First-principles data

[r2SCAN] monoclinic AuGeP in C2: powder SHG coefficient = 162 pm/V, maximum second-order NLO coefficient d for co-polarized fundamental and SH waves = 276 pm/V, Miller δ = 0.024 pm/V
[r²SCAN+U] CaLaFeTaO6 in Pc, at 300 K: size of cubic forces relative to harmonic forces in per cent for classical thermal motion = 15, 100 × τ_4ph⁻¹/τ_total⁻¹ for heat-carrying modes = 6, percent of lattice heat conduction due to interband phonon tunneling = 18
[r²SCAN+SOC] double perovskite Sr2InSbO6, hole carriers: 300 K Seebeck coefficient when doped to 1e+18 carriers per cubic centimeter = 677 uV/K, 300 K Seebeck coefficient when doped to 1e+19 carriers per cubic centimeter = 479 uV/K, 300 K Seebeck coefficient when doped to 1e+20 carriers per cubic centimeter = 286 uV/K, 300 K Seebeck coefficient when doped to 1e+21 carriers per cubic centimeter = 121 uV/K
[HSE06+SOC] tetragonal Zr3Pd4Bi4 in I-42m, hole carriers: 600 K Seebeck coefficient when doped to 1e+18 carriers per cubic centimeter = 478 uV/K, 600 K Seebeck coefficient when doped to 1e+19 carriers per cubic centimeter = 456 uV/K, 600 K Seebeck coefficient when doped to 1e+20 carriers per cubic centimeter = 266 uV/K, 600 K Seebeck coefficient when doped to 1e+21 carriers per cubic centimeter = 108 uV/K
[r²SCAN+SOC] hexagonal BeF2 in P6_222, hole carriers (remark: The holes are so heavy that they may hop rather than move in bands, which the calculation assumes): 900 K Seebeck coefficient when doped to 1e+18 carriers per cubic centimeter = 917 uV/K, 900 K Seebeck coefficient when doped to 1e+19 carriers per cubic centimeter = 719 uV/K, 900 K Seebeck coefficient when doped to 1e+20 carriers per cubic centimeter = 521 uV/K, 900 K Seebeck coefficient when doped to 1e+21 carriers per cubic centimeter = 321 uV/K
[HSE06+SOC] cubic BiIrS in P2_13, conduction electrons: 600 K Seebeck coefficient when doped to 1e+18 carriers per cubic centimeter = -693 uV/K, 600 K Seebeck coefficient when doped to 1e+19 carriers per cubic centimeter = -496 uV/K, 600 K Seebeck coefficient when doped to 1e+20 carriers per cubic centimeter = -306 uV/K, 600 K Seebeck coefficient when doped to 1e+21 carriers per cubic centimeter = -149 uV/K
[PBEsol] FeGe2 in I4/mcm: electrical resistivity at 300 K = 45 μΩ-cm [measured: resistivity = 167 μΩ cm (single crystal, along c, 295 K, AC resistance bridge)]
[r2SCAN] trigonal SrPtF6 in P-31c: ε∞ = 2.36, ionic part of the relative permittivity = 2.51, refractive index = 1.54, Δn = 0.031, reflectance in the transparent region below the gap = 0.045, αe = 9.35 Å³ per formula unit